First-principles data

Task: estimate the DFT-LDA result for rhombohedral BaTiO3 (R3m).
Answer: volume 12.3 Å³/atom
Experiment gives it a volume of 12.85 Å³/atom (diffraction).

Task: estimate the DD-PBE0 result for CdZnS$_2$ (P3m1, No. 156) (ε$_{biax}$ = +2% in the (0001) plane, all other strains zero).
Answer: computed band gap 2.44 eV